First-principles data

crystal & symmetry & system & experiment & theory & remark & result \\
\hline
orthorhombic HfRu2TiO8 & Cmm2 & with the lattice vectors of HfZr2TiO8 & - & DFT (PBEsol) & - & average DOS within approximately ±0.4 eV of the Fermi level 0.543 states/eV per atom \\
CaAg2P & Cm & - & - & rev-vdW-DF2 & - & heat of formation -0.35 eV atom⁻¹ \\
YAgOTe & R-3m & - & - & AM05 & - & volume 20.3 Å³ per atom \\
rhombohedral YInS3 & R3c & - & - & DFT (r2SCAN) & - & volume 23.9 Å³ per atom \\
orthorhombic copper metagermanate & Pmma & (001)-plane biaxial strain: +1% & unstrained CuGeO3 (Pmma): highest zone-centre phonon = 879 cm⁻¹ (Raman scattering) & rVV10 & not the ground state; without LO-TO splitting & highest phonon wavenumber at q = 0 (without LO–TO splitting) 784 cm-1 \\
trigonal Sr2MnI6 & P-31m & - & - & DFT (LDA) & - & largest local magnetic moment (spin contribution) 4.304 μ_B \\
orthorhombic BaBiSe3 & Imma & - & - & optB88-vdW & - & average DOS within approximately ±0.2 eV of the Fermi level 0.213 states/eV per atom \\
rhombohedral La2FeZnO6 & R-3 & at p = 20 GPa & - & DFT (PBEsol) & without LO-TO splitting & highest phonon wavenumber at q = 0 (without LO–TO splitting) 793 cm-1 \\
orthorhombic Ti3Se & Cmcm & - & - & LDA (VWN) & - & average DOS within approximately ±0.2 eV of the Fermi level 0.823 states/eV per atom \\
MgGe2S2Se & Immm & - & - & hybrid DFT (HSE06) & - & calculated VBM–CBM gap 1.06 eV \\
trigonal ordered SnS0.5Te1.5 & P-3m1 & - & - & rVV10 & - & heat of formation -0.09 eV atom⁻¹ \\
tetragonal MgAg2SiS4 & P-42m & - & - & DFT (PBEsol) & - & Debye temperature derived from elastic moduli 265.1 K \\
Cd2Si2PSbAs2 & C2 & - & - & hybrid DFT (HSE06) & - & Γ-point frequency of the computational cell's topmost phonon branch 459.2 cm-1; Cd2Si2PAs3–Cd2Si2PSb3 mixing energy (C2 endmembers as reference) 8.566 meV atom⁻¹ \\
AgAuSn8 & C222 & +2% biaxial strain in the (100) plane & - & optB88-vdW & - & average in-plane normal stress (+ tensile, − compressive) 1.522 GPa \\
trigonal HgZn3SeTe3 & P3m1 & - & - & Stillinger-Weber (force field) & - & B_0 54 GPa \\
monoclinic Ba2CaNbO6 & C2/m & - & - & DFT (PBEsol) & - & lowest optical phonon frequency at Γ (imaginary shown as negative) 45.39 cm-1 \\